Calculated properties

rSCAN run on AuCu3-type LuGa3 finished: theoretical bandgap energy = 0.00 eV; vs experiment: band gap = 0 eV (a metal, no gap)